{"compound": "CaInP", "space_group": "P3m1", "method": "r²SCAN", "E_f [eV per atom]": -0.8}
{"compound": "indium monotelluride", "space_group": "No. 71", "method": "r²SCAN", "calculated bandgap [eV]": 0.0, "observed": "InTe (I4/mcm): band gap = 0.22 eV (polycrystal, optical absorption)"}